Simulation summary

When Hf$_2$N$_2$Se in P$\bar{3}$m1, trigonal is calculated with HSE12, the calculated band gap is 1.67 eV.

We ran optB88-vdW on CoIrRu in P3m1, trigonal (under an applied pressure of 12 GPa) and found that its calculated band gap is 0.00 eV.

We ran LDA on VTaGe in P$\bar{6}$2m, hexagonal and found that its calculated band gap is 0.00 eV.

When ScHfAs in P4/nmm (on the lattice of ScHfSb) is calculated with HSEsol, the calculated band gap is 0.00 eV.

We ran HSE06 on Cr$_3$WNb$_4$N$_4$ in Amm2, orthorhombic (uniaxial strain ε = +1% along [100]) and found that its calculated band gap is 0.00 eV.

When Ni$_2$RuCdC in P4/mmm, tetragonal (+4.5% strain along the [100] axis, no transverse cell relaxation) is calculated with HSE06, the calculated band gap is 0.00 eV.

When Pt$_2$MnTa in I4/mmm, tetragonal is calculated with r2SCAN, the calculated band gap is 0.00 eV.

We ran HSE12s on SrIn in Pm-3m and found that its calculated band gap is 0.00 eV.

We ran PBE0 on C$_4$H$_6$N$_6$Se$_3$ in C2/c, monoclinic and found that its calculated band gap is 2.77 eV.

We ran HSE06+D3 on C$_{18}$H$_{10}$Cl$_2$O$_2$S$_2$ in P$\bar{1}$, triclinic and found that its calculated band gap is 2.07 eV. In experiments on it, the optical gap is 2.08 eV (295 K, optical spectroscopy).

We ran HSEsol on Zn$_3$Hg$_3$Se$_4$Te$_2$ in P3m1, trigonal and found that its calculated band gap is 0.44 eV.

When Cu$_4$Ni$_3$Rh in I4/mmm, tetragonal (under an applied pressure of 5 GPa) is calculated with PBEsol, the calculated band gap is 0.00 eV.

We ran PBEsol on VNiO$_4$ in P2/c, monoclinic (under an applied pressure of 3 GPa) and found that its calculated band gap is 0.00 eV.

When 211 MAX phase AlNb$_2$C is calculated with AM05, the calculated band gap is 0.00 eV. Measurements on it find a band gap of 0 eV (a metal, no gap).

When UFeS₃ in Cmcm, no. 63 (uniaxial strain ∥ [001]: +1.6%) is calculated with PBEsol, the calculated band gap is 0.00 eV.

We ran HSE06 on Fe$_2$Ta$_2$LaSr$_3$O$_{12}$ in P1, triclinic (ferromagnetic (001) planes stacked antiferromagnetically) and found that its calculated band gap is 0.00 eV.

When CdLi$_2$STe in P3m1, trigonal is calculated with DD-RSH-CAM, the calculated band gap is 2.66 eV.

When Zn$_3$Au$_5$ in P4/mmm, tetragonal (+1.5% biaxial strain in (001), no Poisson relaxation) is calculated with HSE03+SOC, the calculated band gap is 0.00 eV.

We ran HSE06 on gamma-magnesium orthogermanate (under an applied pressure of 7.5 GPa) and found that its calculated band gap is 5.60 eV. Experimentally, Mg2GeO4 (spinel, Fd-3m) has an optical gap of 5.1 eV (film, spectroscopic ellipsometry).

We ran HISS on CsHoSe$_2$ in R$\bar{3}$m, rhombohedral and found that its calculated band gap is 2.83 eV.

We ran HSE06 on SnBi$_4$Te$_4$ in C2/m, monoclinic and found that its calculated band gap is 0.00 eV.

We ran evGW@r²SCAN on PdSBr in C2/m, monoclinic (ε$_{biax}$ = +1.5% in the (001) plane) and found that its calculated band gap is 1.96 eV.

When Pb$_3$Ca$_2$O$_8$ in C2/m, monoclinic is calculated with DD-RSH-CAM, the calculated band gap is 3.55 eV.

When HfMnSb$_2$ in P$\bar{3}$m1, trigonal is calculated with r²SCAN+SOC, the calculated band gap is 0.00 eV.

When CdAg$_2$SiSe$_2$Te$_2$ in Fmm2, orthorhombic is calculated with HSE06, the calculated band gap is 0.90 eV.

When Ag$_3$Na$_2$RbP$_2$ in R$\bar{3}$m, rhombohedral is calculated with HSE06, the calculated band gap is 1.25 eV.

We ran PBEsol on Pt3Pb3STe5 in Cm and found that its calculated band gap is 0.00 eV.

We ran PBEsol0 on Hg$_2$SnZn$_3$S$_6$ in P1, triclinic and found that its calculated band gap is 2.09 eV.

We ran HSE06 on Ca3NiMnO6 in R-3c (-3.6% biaxial strain in the (11-20) plane, other dimensions held) (remark: not the ground state) and found that its calculated band gap is 4.08 eV.

We ran HSE06 on BiRuO$_3$ in Pm$\bar{3}$m, cubic (cell parameters taken from CrBiO$_3$) and found that its calculated band gap is 0.00 eV.

We ran HSE06 on HfTiW2Si4 in Pmmm and found that its calculated band gap is 0.00 eV.

When GaPt$_2$La in P6$_3$/mmc, hexagonal is calculated with HSE06, the calculated band gap is 0.00 eV.